Computed values

compound & symmetry & case & theory & remark & largest spin moment on one atom [μB] & experimental value \\
\hline
rhombohedral CdCs$_4$F$_{12}$Ni$_3$ & R$\bar{3}$m, #166 & - & r2SCAN meta-GGA & - & 1.747 & - \\
Rb2FeSe2O6 & R-3m & - & r2SCAN+rVV10 & - & 3.598 & - \\
KLiTiCrSe4 & P2/m & - & HSE06 hybrid DFT & - & 3.172 & - \\
orthorhombic sodium copper trifluoride & Pnma, #62 & (100) surface plane, 11.1 Å thick film & HSE06 hybrid DFT & doubtful: two programs disagree under PBEsol & 0.836 & - \\
tetragonal BaLaMgO$_6$Ru & I$\bar{4}$, #82 & - & r2SCAN+rVV10 & not the ground state & 1.734 & - \\
rhombohedral AgAl$_2$Co$_2$ & R3m, #160 & Ga on the Al site (Ga$_{\mathrm{Al}}$) (next to 3 Ag, 6 Al and 3 Co), site fraction 1/14 & r2SCAN meta-GGA & - & 1.641 & - \\
tetradymite-type Bi$_2$Se$_2$Te & - & Re on the Bi site (Re$_{\mathrm{Bi}}$), site fraction 1/14 & r2SCAN+rVV10 & doubtful & 1.366 & - \\
trigonal CaCl$_6$RbV & P312, #149 & - & mBEEF & - & 1.986 & - \\
monoclinic CrMnO$_6$Y$_2$ & P2$_1$/c, #14 & (010) surface plane, 5.6 Å thick film & DFT (PBEsol) & not the ground state & 3.120 & - \\
SmTlS2 & R-3m & - & r2SCAN meta-GGA & - & 5.019 & - \\
tetragonal ordered Hf$_{0.5}$Zr$_{0.5}$O$_2$ & I4$_1$md, #109 & Sc on the Hf site (Sc$_{\mathrm{Hf}}$), site fraction 1/4 & r2SCAN meta-GGA & doubtful: the cells may differ in a second way, such as a distortion that only some of them made, so their differences needn't come from the stated change & 0.522 & - \\
tetragonal F$_5$MnRb$_2$ & P4/mmm, #123 & - & r2SCAN+rVV10 & - & 3.402 & ordered moment = 3.3 μB (for Mn, give or take 0.1, by neutron diffraction, on a powder) \\